DFT results

bcc Fe (Im-3m), (111) surface, 10.5 Å film | PBEsol | magnetization M: 2.25 μB per atom
zircon-type yttrium orthoarsenate (I4₁/amd), Asᵢ[0], 36-atom supercell | LDA | M_tot per cell: 1 Bohr magnetons | maximum local spin moment: 0.478 Bohr magnetons
ZrTi4N5 (R-3m), neutral N vacancy (site 2 of 3), 40-atom cell | r2SCAN+D3(BJ)-ATM | density of electronic states g(E) within roughly 0.4 eV on either side of the Fermi level: 0.400 states/eV per atom
Ti2SiGe (P-6m2), (010) surface, 5.2 Å film | PBEsol | ⟨dNN⟩: 2.512 Å | film thickness measured between the outermost atomic centers: 3.942 Å | smallest interatomic separation: 2.496 Å
orthorhombic ordered NbAs₀.₂₅P₀.₇₅ (Pmm2), Te_{As}, site fraction 1/4 | AM05 | density of electronic states g(E) within roughly 0.4 eV on either side of the Fermi level: 0.288 states/eV per atom
trigonal LaLuO₃ (lanthanum lutetium oxide) (P3m1), (112̄0) slab, 7.5 Å thick | PBEsol (remark: doubtful: it includes the strain energy of another functional's geometry) | surface energy: 1.09 J m-2
cubic ordered Al₀.₂₅In₀.₇₅As (P4̄3m) | MACE-MPA-0 (machine-learned potential) | E_f: -0.29 eV atom⁻¹
tetragonal Co₂Fe₂NiPt (P4/mmm) | PBE (remark: without LO-TO splitting) | highest-frequency Γ mode without LO–TO splitting: 277 1/cm
hexagonal In (indium metal) (P6₃/mmc), (0001) slab, 19.4 Å thick | PET-OMAD-S (machine-learned potential) | surface energy: 0.38 J m-2 [measured: In (phase not stated): mean surface energy = 0.674 J/m² (high temperature, printed temperature unit doubtful)]
AlGaAs2 (Cm), (010) surface, 6.0 Å film | r2SCAN | calculated min. direct gap: 1.585 eV
B2 LiMg (Pm-3m) | r2SCAN | calculated VBM–CBM gap: 0.00 eV
hexagonal Ti (titanium) (P6/mmm), Vac_{Ti}[0] (14-fold site), 36-atom supercell, referenced to the pure elements | r2SCAN | formation energy: 3.65 eV
monoclinic As₂Se₃ (diarsenic triselenide) (C2/m), ultrathin sheet, thickness 1 layer | HSE06@PBE | electron affinity: 4.14 eV
rhombohedral ordered In₀.₅Ga₁.₅O₃ (R3) | PBE | relative permittivity εr (electronic contribution, averaged over directions): 4.713 | direction-averaged n(0): 2.171
monoclinic MgGeO₃ (magnesium metagermanate) (C2/m), In_{Ge}, 25% In substitution | HSE06 | calculated largest energy gap near the Fermi level: 2.968 eV | calculated energy gap between occupied and unoccupied states: 0.926 eV | M_tot per cell: 1 Bohr magnetons | maximum local spin moment: 0.673 Bohr magnetons [measured: undoped MgGeO3 (Pbca): optical gap = 5.68 eV (polycrystal, 295 K, diffuse reflectance)]
orthorhombic PtGe₂ (platinum digermanide) (Pnnm), (010) slab, 15.7 Å thick | PBE | E_vac − EF: 4.52 eV